1. tetragonal Mn2Sb: DFT (r2SCAN) length of lattice vector a 4.169 Å, cell parameter along the c axis 6.505 Å; vs measured: a = 4.1 Å
2. CsSmCdSe3 (Cmcm, #63): revPBE length of lattice vector a 4.416 Å, cell length b 16.819 Å, cell parameter along the c axis 11.504 Å; vs measured: a = 4.3, b = 15.779, c = 11.201 Å (153 K, diffraction, on the paper's own axes)
3. Bi7O5F11 (C2, #5): rev-vdW-DF2 length of lattice vector a 13.533 Å, cell length b 5.568 Å, cell parameter along the c axis 9.234 Å, β 95.84 degrees; vs measured: a = 13.524, b = 5.529, c = 9.189 Å (293 K, powder X-ray diffraction, on the paper's own axes)
4. SmCrO3 (Pnma): rev-vdW-DF2 length of lattice vector a 5.537 Å, cell length b 7.629 Å, cell parameter along the c axis 5.331 Å; vs measured: a = 5.488, b = 7.626, c = 5.354 Å (powder, X-ray diffraction, on the paper's own axes)
5. zincblende GaN (F-43m, #216): MS2 length of lattice vector a 4.508 Å; vs measured: a = 4.52 Å (cubic, 300 K)
6. cubic CoSe2 (Pa-3, #205): r²SCAN+rVV10 length of lattice vector a 5.852 Å; vs measured: a = 5.857 Å (pyrite)
7. CaV2O6 (C2/m, #12): DFT (PBE) (remark: it relaxed far from the starting structure) length of lattice vector a 10.805 Å, cell length b 3.652 Å, cell parameter along the c axis 7.245 Å, β 100.62 degrees; vs measured: a = 10.063, b = 3.674, c = 7.04 Å (powder, synchrotron X-ray diffraction, on the paper's own axes)
8. K2SiO3 (P2_1/c, #14): PBE+D3 length of lattice vector a 6.270 Å, cell length b 12.791 Å, cell parameter along the c axis 15.736 Å, β 107.36 degrees
9. cubic Laves phase YAl2: DFT-LDA length of lattice vector a 7.736 Å; vs measured: a = 7.86 Å (MgCu2 type (C15))
10. B1 CsF: DFT (r2SCAN) length of lattice vector a 6.013 Å; vs measured: a = 6.014 Å (NaCl structure, 298 K)
11. PrAs (Fm-3m, #225): HSEsol length of lattice vector a 6.025 Å; vs measured: a = 6.01 Å (NaCl type, 298 K)
12. NaInO2 (R-3m, #166): DFT (PBE) length of lattice vector a 3.283 Å, cell parameter along the c axis 16.608 Å; vs measured: a = 3.235, c = 16.35 Å (CsCl2I type)